First-principles data

[LDA] IrNb in No. 123, -1% [001] uniaxial strain: average volume per atom = 15.3 Å³/atom [experiment: unstrained IrNb (P4/mmm): volume = 15.67 Å³/atom (diffraction)]
[SCAN+rVV10] AlAu2Pd2 in No. 139: average volume per atom = 15.2 Å³/atom
[PET-OMat-S (machine-learned potential)] GaCrB2O6 in No. 148, +2.25% [0001] uniaxial strain: average volume per atom = 9.1 Å³/atom
[HSE06] ScSr2O3F in No. 129: average volume per atom = 15.2 Å³/atom
[r²SCAN+D3(BJ)] VNb3Se10 in No. 6, (001) in-plane biaxial strain of +1%: average volume per atom = 25.7 Å³/atom
[r2SCAN] Al2In3B2N7 in No. 107, under 3 GPa pressure: average volume per atom = 10.1 Å³/atom
[BEEF-vdW] Ta4TiHf3Si4 in No. 38, -3% [010] uniaxial strain: average volume per atom = 17.2 Å³/atom
[PET-OMat-S (machine-learned potential)] ordered Zr0.5Ti0.5O2 in No. 113, +2% [001] uniaxial strain: average volume per atom = 11.9 Å³/atom